First-principles data

According to GGA-PBEsol, ZrIr2Si2 (space group I4/mmm) has a ΔHf of -1.0 eV/atom.

According to GGA-PBE, CsTi2S4 (space group R-3m) has a density of 3.35 g/cm3, a decomposition energy (negative if stable) of -34 meV atom⁻¹, an atomisation energy per atom of 4.80 eV/atom and a total DOS at the Fermi energy of 0.50 per eV per atom.

At the r²SCAN level, trigonal B6Ga5O18Sc (space group P-3, no. 147) shows a B0 of 208 GPa.

According to r²SCAN+rVV10, L12 ScPt3 (space group Pm-3m) has an average volume per atom of 16 Å³ per atom. In the lab, it shows a volume of 15.50 Å³/atom (diffraction).

According to PBEsol, In2O3: In2O3 with 1 N, 2 O and 1 H added, structure b9160c has an energy difference ΔE with respect to the starting configuration of -0.61 eV.

At the effective-mass theory with HSE06 parameters and dopant level, in ionisation statistics level, silicon doped with 3×10¹³ cm⁻³ of gallium at a strain of +0.32% shows a freeze-out temperature Tf of 58.1 K.

At the r²SCAN+rVV10 level, AuThN (space group R-3m) shows a theoretical band-gap energy of 0.6 eV.

According to r²SCAN+D4, tetragonal FNTh (space group P4/nmm, no. 129) has a ΔHf of -3.0 eV/atom.